Calculated properties

ScZn3C2 (P6/mmm), at the lattice parameters of LaZn3C2 by PBEsol (remark: doubtful) → density of states within about 0.2 eV of the Fermi energy 0.416 states/eV per atom
ScIn2GaO6 (R3) by r2SCAN+D3(BJ) → volume 11.6 Å3/atom
GeScInS4 (R3m) by PBE (remark: doubtful: it includes the strain energy of another functional's geometry) → heat of formation -0.87 eV per atom
orthorhombic NaOH by PBE+D3 → volume 10.4 Å3/atom [observed: NaOH (P21/m): volume 10.98 Å³/atom (diffraction)]
Zn2SeTe (P3m1), ε_[0001] = +1%, uniaxial by PBE → mean transverse normal strain -0.215 %
AlB4N5 (R3m) by GFN1-xTB (tight binding) → volume 6.9 Å3/atom
Na2NBr (P-6m2) by PBEsol → volume 20.7 Å3/atom
zinc-blende InP (F-43m), -4.5% biaxial strain in the (001) plane by PBEsol → strain energy 31.34 meV per atom, mean in-plane stress σ_∥ (positive = tensile) -4.584 GPa
Mg3ZnO4 (R-3m), ε_[11-20] = +0.5%, uniaxial by rigid-ion Morse (force field) → lowest q = 0 optical phonon frequency ν_opt (minus sign if imaginary) 129.9 cm⁻¹
Ni2GeSi (Pmm2), +3% [100] uniaxial strain, lateral dimensions fixed by PBEsol → average distance from each atom to its closest neighbor 2.325 Å, shortest bond length from Ge to its first coordination sphere 2.371 Å, longest Ge bond length in the first coordination shell 2.804 Å
HfTiO4 (Pmc21), (100) biaxial strain, ε = +0.75% by AM05 → theoretical minimum direct band gap 3.037 eV
WMo2N3 (C2/m), ε_[001] = +2.4%, uniaxial by PBEsol → density of states within about 0.4 eV of the Fermi energy 0.478 states/eV per atom, strain energy 11.78 meV per atom, uniaxial tensile stress (negative in compression) 15.94 GPa
Sr2HfZrO6 (P4/mbm), (001) biaxial strain, ε = +2.4% by PBE (remark: doubtful) → direction-averaged hole mass m_h (harmonic mean) 2.232 mₑ
MnFe2Pt4Ni5 (Pmm2) by PBEsol → length of lattice vector a 3.664 Å, unit-cell parameter b 3.684 Å, unit cell dimension c 11.05 Å, density ρ 13.81 g/cm^3, average distance from each atom to its closest neighbor 2.536 Å, shortest bond length from Ni to its first coordination sphere 2.437 Å
Cs2Cd2Cl3Br3 (Pmm2) by PET-MAD-S 1.6+D3(BJ) (machine-learned potential) → volume 30.9 Å3/atom
Ti6V2C5 (R-3m) by PBE → volume 12.0 Å3/atom